First-principles data

Formula & Space group & System & measured & Method & Remark & top zone-centre optical mode [1/cm] \\
\hline
Al2BaTe4 & I422, no. 97 & - & - & DFT-PBEsol & without LO-TO splitting & 344 \\
Mo4S3Se4Te & P3m1 & - & - & GFN1-xTB (tight binding) & doubtful: it relaxed to a cell whose proportions differ from the given one's by over 8%; without LO-TO splitting & 369 \\
Sc6Cr2CN & Fm-3m & - & - & DFT-PBE & without LO-TO splitting & 450 \\
InAlAs2 & P-3m1 & - & - & DFT-PBEsol & without LO-TO splitting & 251 \\
InTlN2 & Cm, no. 8 & - & - & PET-OMAD-S (machine-learned potential) & without LO-TO splitting & 543 \\
Nb2PbSrO6 & P4/mmm, no. 123 & - & - & MACE-MPA-0 (machine-learned potential) & without LO-TO splitting & 535 \\
Zn2STe & P3m1, no. 156 & at a pressure of 1 GPa & - & DFT-PBE & without LO-TO splitting & 288 \\
SnGe & P63/mmc & - & - & GFN1-xTB (tight binding) & doubtful: it relaxed to a cell whose proportions differ from the given one's by over 8%; without LO-TO splitting & 198 \\
Se & P3_121, no. 152 & biaxial ε∥ = +2.4%, (0001) plane & unstrained Se (trigonal, P3121): highest zone-centre phonon = 29.5 meV (A1 mode, Raman) & revPBE+D3(BJ) & without LO-TO splitting & 208 \\
HfSiC2 & R3m, no. 160 & with the lattice vectors of TiSiC2 & - & PET-MAD-S 1.6 (machine-learned potential) & without LO-TO splitting & 914 \\
MoSeTe & - & sheet & - & DFT-PBE & without LO-TO splitting & 316 \\
Zr3WGe3Si5 & P2 & - & - & PET-OMAD-S (machine-learned potential) & without LO-TO splitting & 381 \\
NiAs-type SnCu & - & - & - & DFT-PBEsol & without LO-TO splitting & 236 \\
B2 HfRu & Pm-3m, no. 221 & - & - & DFT-r2SCAN & without LO-TO splitting & 170 \\
cubic antiperovskite Ca3GeO & - & - & - & DFT-PBEsol & without LO-TO splitting & 346 \\
GaAl3S6 & Cm & - & - & SevenNet-0 (machine-learned potential) & without LO-TO splitting & 434 \\
ZnHgTe2 & P-4m2, no. 115 & -1.5% strain applied along the [110] axis & - & PET-OMat-S+D3(BJ) (machine-learned potential) & without LO-TO splitting & 175 \\
Ag2ZnGe & Fm-3m, no. 225 & - & - & DFT-PBE & without LO-TO splitting & 113 \\
Ga4P3Sb & Amm2, no. 38 & with the lattice vectors of Ga4P3As & - & DFT (LDA) & without LO-TO splitting & 394 \\
NbP & P-6m2, no. 187 & biaxial ε∥ = +0.5%, (0001) plane & unstrained NbP (I41md): highest zone-centre phonon = 391 cm⁻¹ (single crystal, Raman at room temperature) & PET-OMAD-S (machine-learned potential) & without LO-TO splitting & 362 \\
VTiSi2 & Pmmm, no. 47 & - & - & PET-MAD-S 1.6 (machine-learned potential) & without LO-TO splitting & 442 \\
TiCoNi2Al2 & Amm2 & - & - & EAM (force field) & doubtful: it relaxed to a cell whose proportions differ from the given one's by over 8%; without LO-TO splitting & 328 \\
ZrN & P6_3/mmc, no. 194 & biaxial ε∥ = -1.5%, (0001) plane & - & PET-OMAD-S (machine-learned potential) & without LO-TO splitting & 631 \\
K3LaBr6 & Fm-3m & - & - & SevenNet-0 (machine-learned potential) & without LO-TO splitting & 166 \\
IrO2 & P4_2/mnm, no. 136 & -1% strain applied along the [001] axis & unstrained IrO2 (rutile, P42/mnm): highest zone-centre phonon = 752 cm⁻¹ (Raman scattering) & DFT-r2SCAN & without LO-TO splitting & 754 \\
Zr2S3Se & P3m1, no. 156 & - & - & PBE+D3(BJ) & without LO-TO splitting & 337 \\
chalcopyrite CdGeAs2 & I-42d & +1.5% biaxial strain in the (001) plane & CdGeAs2 (I-42d): highest zone-centre phonon = 274 cm⁻¹ (at room temperature, by Raman scattering, on a slice of an ingot) & DFT-PBEsol & without LO-TO splitting & 259 \\
NiBaSTe & Pmm2, no. 25 & - & - & PET-OMat-S (machine-learned potential) & without LO-TO splitting & 296 \\
MgGeO3 & C2/m, no. 12 & - & MgGeO3 (R-3): highest zone-centre phonon = 719 cm⁻¹ (powder, 293 K, Raman spectroscopy) & MACE-MPA-0 (machine-learned potential) & without LO-TO splitting & 789 \\
Al4GaP5 & I-4m2, no. 119 & - & - & DFT-PBE & without LO-TO splitting & 467 \\
In2Ba3O3S3 & Imm2, no. 44 & - & - & MACE-MPA-0 (machine-learned potential) & without LO-TO splitting & 553 \\
C & - & 2D slab, uniaxially strained in-plane by +1.2%, normal to a shortest lattice vector & - & PET-OMAD-S (machine-learned potential) & without LO-TO splitting & 1555 \\